Calculated properties

cubic ordered Mg0.75Cd0.25O in Pm-3m, no. 221 by PW91 -> calculated smallest valence-to-conduction band gap at the same k-point 3.158 eV
As2SeS2, two-dimensional (2D) nanosheet by HSE06 -> calculated smallest valence-to-conduction band gap at the same k-point 3.176 eV
cubic BaTiO3 in Pm-3m by GW (G0W0@LDA) -> calculated smallest valence-to-conduction band gap at the same k-point 3.291 eV [observed: band gap 3.41 eV (thermal gap from high-temperature equilibrium conductivity (above 600 C), conductivity minimum vs PO2)]
trigonal ordered Mg0.25Cd0.5Zn0.25S in P3m1, no. 156, -0.8% uniaxial strain along [11-20] by mBJ -> calculated smallest valence-to-conduction band gap at the same k-point 2.875 eV
trigonal Au3RbSe2 in P-3m1, no. 164, +1.5% uniaxial strain along [0001], other dimensions held by WC -> calculated smallest valence-to-conduction band gap at the same k-point 1.575 eV
Ag4FCl3 in P4/mmm, +0.5% biaxial strain in the (110) plane by PBEsol -> calculated smallest valence-to-conduction band gap at the same k-point 1.900 eV
tetragonal lutetium niobate (LuNbO4) in P-4m2, no. 115 by HSE06 -> calculated smallest valence-to-conduction band gap at the same k-point 3.444 eV
orthorhombic Ga2SiO5 in Pnnm, no. 58 by r²SCAN+D3(BJ) -> calculated smallest valence-to-conduction band gap at the same k-point 3.829 eV
rhombohedral ordered Cd0.5Zn0.5Se in R3m, no. 160, on the lattice of MgZnSe2 by PBE -> calculated smallest valence-to-conduction band gap at the same k-point 0.749 eV [observed: unstrained Cd0.5Zn0.5Se (alloy, F-43m): band gap 2.1 eV (experimental value quoted from Adachi's 2009 compilation)]
rhombohedral GaTlZnO4 in R3m, no. 160, +2% uniaxial strain along [11-20] by PBEsol -> calculated smallest valence-to-conduction band gap at the same k-point 0.239 eV
stannite silver zinc tin sulfide, -0.75% biaxial strain in the (110) plane by TASK -> calculated smallest valence-to-conduction band gap at the same k-point 1.141 eV
CsCl-type rubidium iodide in Pm-3m, no. 221 by PBE -> calculated smallest valence-to-conduction band gap at the same k-point 3.569 eV [observed: RbI (rocksalt, Fm-3m): band gap 6.1 eV]